Calculated properties

Crystal  Space group  System  experiment  Theory  Remark  Result
tin(II) fluoride (111)  No. 225  thickness t = 10.0 Å  -  HSE06@PBE  -  theoretical band gap 4.1 eV
K4SnTe4  P-43m  -  -  LAK  -  theoretical widest gap near the Fermi level 1.182 eV; theoretical gap between filled and empty levels 1.182 eV
Hf2MoWFe8  P3m1  -  -  DFT-PBEsol  doubtful  volume 12 Å³/atom
Sc4InN5  No. 139  cadmium at the indium position, on 1 of 5 sublattice sites  -  DFT-PBEsol  doubtful  net spin moment of the cell 0.408 μB; largest spin moment on one atom 0.058 μB
rutile titania (100)  -  thickness t = 9.2 Å  TiO2 (rutile, P42/mnm): mean surface energy = 2.2 J/m² (surface enthalpy)  DFT-PBEsol  -  surface energy 0.8 J/m2
SnGe2  No. 8  -  -  DFT-PBEsol  -  theoretical band gap 0.0 eV
ZrO2  P42/nmc  (100) surface, 7.1 Å film  ZrO2 (tetragonal, P42/nmc): mean surface energy = 0.9 J/m² (powder, nanostructure, surface enthalpy, nanocrystalline, area from XRD crystallite size, oxide melt solution calorimetry)  DFT (LDA)  -  surface energy 1.4 J/m2
PbZnO2  No. 99  freestanding sheet, 2 monolayers  -  r2SCAN+rVV10  doubtful  ionization energy 4.3 eV
TiNbGe2  Cmmm  (010) surface, 9.4 Å film  -  DFT-PBEsol  -  surface energy 1.2 J/m2
YSc4N5  No. 12  -  -  PET-OMat-S (machine-learned potential)  -  volume 12 Å³/atom
γ-lithium metaaluminate (001)  -  thickness t = 7.9 Å  -  PBEsol+D3  doubtful: it includes the strain energy of another functional's geometry  surface energy 1.9 J/m2
In5AlN4As2  No. 8  -  -  PET-MAD-S 1.6 (machine-learned potential)  -  bulk modulus 101 GPa
titanium monosilicide (110)  No. 225  thickness t = 8.9 Å  -  DFT-PBEsol  -  surface energy 2.2 J/m2
Mg3Sn (0001)  No. 194  thickness t = 13.0 Å  -  DFT-PBE  -  work function 3.3 eV
ScInAlN3  No. 164  lead at the scandium position, on 1 of 8 sublattice sites  -  DFT-r2SCAN  -  theoretical widest gap near the Fermi level 0.507 eV; theoretical gap between filled and empty levels 0.000 eV
Sc2GaN3 (10-10)  No. 164  thickness t = 8.2 Å  -  DFT-PBE  -  mean distance to the nearest neighbour 2.035 Å; distance between the film's outermost nuclei 7.132 Å; shortest distance between two atoms 1.913 Å
Sb2Te3  Pnma  -  -  PBE+D3(BJ)  doubtful  mean electron mass 0.20 m_e
Fe2Ni (10-10)  No. 164  thickness t = 13.5 Å  -  DFT (LDA)  -  theoretical band gap 0.0 eV
rock-salt calcium sulphide (001)  -  thickness t = 8.5 Å  -  DFT-PBE  -  ionization energy 4.8 eV
SiGe5N8  No. 6  neutral vacancy on the nitrogen sublattice (site 3 of 8), calculated in a cell of 28 atoms  -  DFT-PBEsol  -  mean outward shift of the defect site's first shell of neighbours -0.118 Å; largest shift of a host atom 0.163 Å
fct CoPt  -  -  volume = 13.34 Å³/atom (diffraction)  DFT-PBE  -  volume 13 Å³/atom
Nb2W3C2N3  No. 156  hafnium at the niobium position (next to 6 C), 25% Hf-doped  -  DFT-PBEsol  -  density of states within about 0.4 eV of the Fermi level 0.283 states/eV per atom
WMoSe4  No. 51  neutral vacancy on the selenium sublattice (next to 1 Mo and 2 W), calculated in a cell of 24 atoms  -  rVV10  -  mean outward shift of the defect site's first shell of neighbours -0.073 Å; largest shift of a host atom 0.086 Å
LaSbTe  No. 129  neutral vacancy on the antimony sublattice, vs. pure elements, 24 atoms/cell  -  DFT-PBE  doubtful  defect formation energy 1.3 eV